DFT results

Q: What does rev-vdW-DF2 give for Ge2Sc2Te5 (P3m1)?
A: The density is 5.636 g/cm³ and the mean distance to the nearest neighbour is 2.843 Å.

Q: What does PBEsol+D3 give for berndtite (SnS2) (No. 164)?
A: The mean electron mass is 0.35 electron masses.

Q: What does LDA give for β-InSe (No. 194)?
A: The energy of formation is -0.5 eV per atom.
Experimentally, InSe (phase not stated) has a formation enthalpy of -118 kJ/mol (298.15 K).

Q: What does MACE-MPA-0 (machine-learned potential) give for tetragonal potassium lanthanum hafnium oxide (KLaHf2O6) (No. 123)?
A: The shear modulus (Hill average) is 89.50 GPa, the Young's modulus (Hill average) is 228.9 GPa, the elastic constant C11 is 311.1 GPa, the elastic constant C12 is 84.91 GPa, the elastic constant C13 is 105.3 GPa and the elastic constant C33 is 342.9 GPa.

Q: What does SevenNet-l3i5 (machine-learned potential) give for hexagonal iron indium antimonide (Fe2InSb) (No. 187)?
A: The volume is 18 Å³ per atom.

Task: estimate the PBE result for PbCdH4 (P4/mmm) (at 6 GPa).
Answer: volume 12 Å³ per atom

Task: estimate the LDA result for Co (Fm-3m).
Answer: density of states within about 0.2 eV of the Fermi level 1.233 states/eV per atom, mean Fermi velocity 3.518 10⁵ m/s, spin polarisation near the Fermi level -72.08 % and largest spin moment on one atom 1.616 μB
In experiments on Co (cubic close-packed (fcc), nanocrystalline, Fm-3m), the ordered moment is 1.8 μB (film, 21.6 nm, for Co, 300 K, SQUID magnetometry).

Task: estimate the PBE result for corundum-type In2O3 (R-3c) (+2.4% biaxial strain in the (0001) plane).
Answer: lattice constant a 5.714 Å, lattice constant c 14.43 Å, density 6.779 g/cm³, mean distance to the nearest neighbour 2.184 Å, shortest distance from O to its first shell of neighbours 2.184 Å and longest distance from O to its first shell of neighbours 2.310 Å
When unstrained In2O3 (hexagonal, R-3c) is measured, the density is 7.311 g/cm³. When unstrained In2O3 (α, corundum, R-3c) is measured, a = 5.487, c = 14.51 Å.

Q: What does LDA give for Pd3Ru2PtSi3 (Amm2)?
A: The density of states within about 0.2 eV of the Fermi level is 0.549 states/eV per atom.

Q: What does PBEsol give for monoclinic Mg4GeSnO8 (No. 10) (lattice fixed to that of Mg4HfSnO8)?
A: The static permittivity is 13.

Q: What does PBE give for cubic CaTiO3?
A: The bulk modulus is 176 GPa.
Experimentally, CaTiO3 (GdFeO3-type perovskite, Pnma) has a bulk modulus of 171 GPa (isothermal, from high-pressure compression).

Task: estimate the PBEsol result for rhombohedral scandium indium yttrium oxide (ScInY2O6) (No. 146).
Answer: energy of formation -3.1 eV per atom

Task: estimate the r²SCAN result for rhombohedral ordered Si0.5Ge0.25Sn0.25 (No. 160) (-1.5% uniaxial deformation along [11-20]).
Answer: volume 24 Å³ per atom

Task: estimate the PBE result for a 2D sheet of MoSeTe (remark: doubtful).
Answer: electron affinity 3.5 eV

Task: estimate the GW (G0W0@PBE) result for cubic cadmium sulfide (CdS) (No. 216) (lattice fixed to that of CdSe).
Answer: calculated smallest direct gap 1.360 eV
Experiment gives unstrained CdS (sphalerite, F-43m) a band gap of 2.42 eV (298 K).

Task: estimate the PBE result for hexagonal sodium osmium oxide (Na2OsO4) (No. 189) ((0001)-plane biaxial strain: -1.2%).
Answer: energy relative to the unstrained cell 1.653 meV/atom and mean in-plane stress, positive in tension -1.449 GPa

Q: What does PBE give for Zr10Cr3Ge (Ama2)?
A: The calculated gap between filled and empty bands at the mesh's k-points, which can be wider than the band gap (0 if under 0.1 eV) is 0.00 eV.

Task: estimate the PBEsol result for orthorhombic rhodium iridium niobium oxide (RhIr2NbO8) (No. 44).
Answer: energy of formation -1.4 eV per atom

Task: estimate the PBE result for cubic nickel germanide (NiGe) (No. 221).
Answer: density of states within about 0.2 eV of the Fermi level 0.482 states/eV per atom and mean Fermi velocity 6.656 10⁵ m/s

Q: What does rSCAN give for hexagonal WSi2 (No. 180) (remark: doubtful: the gap is so narrow that the bands may be crossed or inverted)?
A: The calculated smallest direct gap is 0.664 eV.

Q: What does PBEsol give for PdNi5GeSi5 (Pmm2)?
A: The energy of formation is -0.5 eV per atom.

Task: estimate the r²SCAN result for orthorhombic scandium ruthenium iridium phosphide (Sc3RuIr2P3) (No. 38) ((010)-plane biaxial strain: +2%).
Answer: volume 15 Å³ per atom

Task: estimate the MACE-MPA-0 (machine-learned potential) result for hexagonal bismuth gallium indium selenide (Bi2GaInSe6) (No. 187) (remark: without LO-TO splitting).
Answer: top optical phonon 205 cm⁻¹

Task: estimate the rev-vdW-DF2 result for trigonal In2Al4N5P (No. 156).
Answer: lattice constant a 3.163 Å, lattice constant c 19.03 Å, density 4.417 g/cm³ and mean distance to the nearest neighbour 1.990 Å